Computed values

[PET-OMAD-S (machine-learned potential)] B1 scandium monoselenide: volume = 19.6 A^3/atom [measured: volume 20.09 Å³/atom (diffraction)]
[EAM (force field)] AlCoCu2 (P4mm) (remark: doubtful: it relaxed to a cell whose proportions differ from the given one's by over 8%): volume = 12.8 A^3/atom
[r2SCAN+D3(BJ)+SOC] CN2Nb2V (I4/mmm): volume = 10.3 A^3/atom
[PET-MAD-S 1.6 (machine-learned potential)] rhombohedral Sb (R-3m): volume = 31.7 A^3/atom [measured: volume 30.21 Å³/atom (299 K, diffraction)]
[PET-MAD-S 1.6 (machine-learned potential)] tetragonal platinum(II) sulfide, at 4 gigapascals: volume = 18.0 A^3/atom [measured: PtS (P42/mmc) at ambient pressure: volume 18.36 Å³/atom (diffraction)]
[PBEsol] rock-salt magnesium sulfide, at 10 gigapascals: volume = 15.7 A^3/atom [measured: MgS (Fm-3m) at ambient pressure: volume 17.61 Å³/atom (diffraction)]
[PET-OMat-S (machine-learned potential)] rock-salt yttrium monosulfide (Fm-3m): volume = 21.1 A^3/atom [measured: volume 20.65 Å³/atom (diffraction)]
[rSCAN] potassium fluoride (KF) (Fm-3m): volume = 18.6 A^3/atom [measured: volume 19.11 Å³/atom (diffraction)]
[r²SCAN] pyrite-type gold diantimonide: volume = 25.4 A^3/atom [measured: volume 24.60 Å³/atom (diffraction)]
[PET-MAD-S 1.6 (machine-learned potential)] B3 aluminum phosphide, biaxial ε_∥ = +2.4%, (001) plane: volume = 21.0 A^3/atom
[WC] C15 Ir2Y (Fd-3m): volume = 17.6 A^3/atom [measured: volume 17.75 Å³/atom (diffraction)]
[MACE-MPA-0 (machine-learned potential)] alpha-gallium nitride, at 6 gigapascals: volume = 11.3 A^3/atom [measured: GaN (P63mc) at ambient pressure: volume 11.52 Å³/atom (diffraction)]
[PET-OMat-S (machine-learned potential)] AgPdSn2 (P-3m1): volume = 22.6 A^3/atom
[WC] B2 ScAg (Pm-3m): volume = 19.4 A^3/atom [measured: volume 19.86 Å³/atom (diffraction)]
[MACE-MPA-0 (machine-learned potential)] AgNiSn2 (P-3m1): volume = 20.6 A^3/atom
[PBE] MoCu (P4/mmm): volume = 13.8 A^3/atom
[PBE+D3(BJ)] zinc-blende GaSb (F-43m), at 8 GPa: volume = 25.6 A^3/atom
[PBE] Ag (Im-3m): volume = 18.2 A^3/atom [measured: Ag (Fm-3m): volume 17.06 Å³/atom (diffraction)]
[PET-MAD-S 1.6 (machine-learned potential)] GeSiC2 (P-4m2), -0.5% uniaxial strain along [001]: volume = 11.1 A^3/atom
[PBE] Mo2Ti (I4/mmm): volume = 15.8 A^3/atom
[PET-OMAD-S (machine-learned potential)] MgAgAs-type hafnium nickel tin: volume = 18.4 A^3/atom [measured: volume 18.77 Å³/atom (diffraction)]
[PBE] CaCu5-type LaCu5 (P6/mmm): volume = 15.9 A^3/atom
[PBE+D3] K4P2Zn (R-3m): volume = 33.9 A^3/atom [measured: volume 34.53 Å³/atom (diffraction)]
[PBEsol] NiAs-type lanthanum monoiodide: volume = 31.3 A^3/atom [measured: volume 32.46 Å³/atom (diffraction)]
[EAM (force field)] Mo2W (I4/mmm): volume = 15.8 A^3/atom
[PBEsol] AgAsMg (F-43m): volume = 19.8 A^3/atom [measured: volume 20.25 Å³/atom (diffraction)]
[LDA] D022 vanadium trialuminide (I4/mmm): volume = 14.1 A^3/atom
[PBEsol] cubic magnesium silicide, biaxial ε_∥ = -0.8%, (001) plane: volume = 20.8 A^3/atom [measured: unstrained Mg2Si (Fm-3m): volume 21.22 Å³/atom (diffraction)]
[PET-OMat-S (machine-learned potential)] calcium cyanamide (CaCN2) (R-3m), at 6 gigapascals: volume = 13.8 A^3/atom [measured: CaCN2 (R-3m) at ambient pressure: volume 14.54 Å³/atom (diffraction)]
[PBE] ordered CdSe0.75S0.25 (P-43m): volume = 28.9 A^3/atom
[LDA] Heusler InMgNi2 (Fm-3m): volume = 13.6 A^3/atom
[r²SCAN] ordered Sn0.5Si0.5O2 (I-4): volume = 17.9 A^3/atom